Calculations on orthorhombic TiLi₂TeO₆ [Pnn2, No. 34] with r²SCAN yield a ΔHf of -2.19 eV atom⁻¹. With r²SCAN, we obtain for NaCl-type thorium monophosphide a volume per atom of 25.3 A^3/atom. Experiment gives it a volume of 24.62 Å³/atom (diffraction).